DFT results

formula; symmetry; case; functional; remark; result; measured
SnGeBi4Te8; C2/m; -; GLLB-SC; -; mean electron effective mass 0.14 electron masses; -
HfZrO4; Pc; (010) surface, 5.0 Å film; DFT (r2SCAN); -; electron affinity 3.58 eV; -
Al3Ga3PN5; P1; -; SevenNet-l3i5 (machine-learned potential); -; bulk modulus 148 GPa; -
TaSi2C3; P3m1; neutral Si vacancy (site 2 of 4), 48-atom cell; DFT (r2SCAN); -; "mean outward shift of the defect site's first shell of neighbours 0.309 Å; largest shift of a host atom 0.477 Å"; -
SbBr3; C2/m; Cl substituting for Br (site 2 of 2), 1 in 24; MACE-MPA-0 (machine-learned potential); doubtful: it includes the strain energy of another functional's geometry; substitution energy -0.22 eV; -
Nb2TaN3; P-6m2; Sb atom occupying a Nb lattice site, 1 out of 8; DFT (PBE); -; "lattice constant a 2.970 Å; lattice constant c 8.764 Å; mean distance from the doped site to its 6 nearest neighbours 2.387 Å; change in volume per atom 2.056 %"; -
Rh; -; (110) slab, around 8 angstroms thick, outermost rhodium swapped out for nickel; DFT (PBEsol); -; work function 4.71 eV; -
Ga3ScO6; R3; -; DFT (LDA); doubtful: it includes the strain energy of another functional's geometry; energy of mixing from Sc2O3 and Ga2O3 in the R-3 structure 32.24 meV/atom; -
Ta2AlScO8; Imm2; P atom occupying an O lattice site (site 1 of 4), 1 out of 24; DFT (PBEsol); -; "net spin moment of the cell 1 μB; largest spin moment on one atom 0.300 μB"; -
InScLi2O4; I-4m2; -; DFT (PBEsol); -; mean electron effective mass 0.42 electron masses; -
AlScO3; R32; -; MACE-MPA-0 (machine-learned potential); -; bulk modulus 190 GPa; AlScO3 (Pnma): bulk modulus 218 GPa (isothermal equation of state from diffraction to 5.2 GPa)
Ti2CN; R-3m; O atom occupying a C lattice site, O doping level: 25%; DFT (PBEsol); -; density of states within about 0.4 eV of the Fermi level 0.350 states/eV per atom; -